Within SevenNet-l3i5 (machine-learned potential), GeN8Si5 (No. 82) (under biaxial strain of -3% in the (001) plane) is found to have a cell volume per atom of 9.7 Å³/atom.

AlO3V (No. 155) (+2% strain applied along the [11-20] axis) was studied in GGA-PBEsol, where its cell volume per atom equals 9.3 Å³/atom.

Within rVV10, AuCu2Ti (F-43m) is found to have a cell volume per atom of 15.0 Å³/atom.

In5GaNAs5 (Cm) (+1.5% uniaxial strain along [001]) was studied in DFT-LDA, where its cell volume per atom equals 24.5 Å³/atom.

In5N2P3 (Cm) (-1% biaxial strain in the (11-20) plane) was studied in GGA-PBEsol, where its cell volume per atom equals 20.9 Å³/atom.

Within GGA-PBE, AlNb2TaW4 (No. 123) is found to have a cell volume per atom of 16.8 Å³/atom.

C6GeSi5 (No. 157) was studied in GGA-PBEsol, where its cell volume per atom equals 10.7 Å³/atom.

BrFMg (No. 194) (-1.2% strain applied along the [1-100] axis) was studied in optB88-vdW, where its cell volume per atom equals 24.1 Å³/atom.

Within PET-OMat-S+D3(BJ) (machine-learned potential), α-quartz O2Si (No. 154) (under biaxial strain of +2% in the (0001) plane) is found to have a cell volume per atom of 13.1 Å³/atom. In experiments on unstrained O2Si (P3221), the volume is 12.54 Å³/atom (diffraction).

Within PBE+D3(BJ), NbS8Sn2V (No. 10) is found to have a cell volume per atom of 20.2 Å³/atom.

Within GGA-PBEsol, HfN (No. 194) (under biaxial strain of -1.5% in the (0001) plane) is found to have a cell volume per atom of 11.2 Å³/atom. In the lab, unstrained HfN (Fm-3m) shows a volume of 11.53 Å³/atom (diffraction).

B2C6K (No. 38) was studied in PET-OMat-S (machine-learned potential), where its cell volume per atom equals 14.0 Å³/atom.

La4LuSc3Si4 (No. 12) (+1% strain applied along the [001] axis) was studied in PET-OMAD-S (machine-learned potential), where its cell volume per atom equals 24.8 Å³/atom.

Within MACE-MPA-0 (machine-learned potential), BaBiClO2 (No. 63) is found to have a cell volume per atom of 23.5 Å³/atom.

Within GGA-PBEsol, face-centered cubic Ti (+1.6% strain applied along the [110] axis) is found to have a cell volume per atom of 16.7 Å³/atom. Experimentally, unstrained Ti (P63/mmc) has a volume of 17.64 Å³/atom (diffraction).

FeS (No. 186) was studied in PET-OMat-S (machine-learned potential), where its cell volume per atom equals 16.4 Å³/atom. When FeS (P-62c) is measured, the volume is 15.10 Å³/atom (diffraction).

Within GGA-PBE, half-Heusler TbNiSb (F-43m) is found to have a cell volume per atom of 21.7 Å³/atom. As measured, it has a volume of 21.11 Å³/atom (diffraction).

Within GGA-PBE, Zr6Fe16Si7 (Fm-3m) is found to have a cell volume per atom of 12.9 Å³/atom.

Within DFT-LDA, Ga3InTe4 (No. 156) (under biaxial strain of +2% in the (0001) plane) is found to have a cell volume per atom of 31.2 Å³/atom.

Within r²SCAN, D022 Al3Nb (No. 139) (+2.4% strain applied along the [001] axis) is found to have a cell volume per atom of 16.0 Å³/atom.

GaIn3N4 (No. 186) was studied in MACE-MPA-0+D3(BJ) (machine-learned potential), where its cell volume per atom equals 14.6 Å³/atom.

Pb4S3Se (No. 221) (under biaxial strain of -1.2% in the (001) plane) was studied in PET-OMat-S (machine-learned potential), where its cell volume per atom equals 27.3 Å³/atom.

Within PET-MAD-S 1.6 (machine-learned potential), epsilon-Hf3N2 is found to have a cell volume per atom of 13.8 Å³/atom.

Within GGA-PBE, BaO6Ru2Sr (No. 225) is found to have a cell volume per atom of 12.9 Å³/atom.

ZnSnN2 (R3m) (+1.5% biaxial strain in the (11-20) plane) was studied in GGA-PBE, where its cell volume per atom equals 14.4 Å³/atom.

Within GGA-PBE, InLiO (No. 93) (at 8 gigapascals) is found to have a cell volume per atom of 15.2 Å³/atom.

Within r²SCAN, Cu4Pt (No. 166) (under biaxial strain of +0.5% in the (0001) plane) is found to have a cell volume per atom of 12.6 Å³/atom.

AuNSc3 (No. 221) was studied in DFT-LDA, where its cell volume per atom equals 15.9 Å³/atom.

Within GGA-PBEsol, AlCrFe2 (No. 225) (remark: doubtful) is found to have a cell volume per atom of 11.0 Å³/atom.

C2N3Ta3Zr2 (No. 107) was studied in MACE-MPA-0 (machine-learned potential), where its cell volume per atom equals 11.5 Å³/atom.

Within GGA-PBEsol, L12 LuPt3 (Pm-3m) is found to have a cell volume per atom of 16.1 Å³/atom. Measurements on it find a volume of 16.33 Å³/atom (diffraction).

Within GGA-PBE, Al3As2N (No. 156) is found to have a cell volume per atom of 18.8 Å³/atom.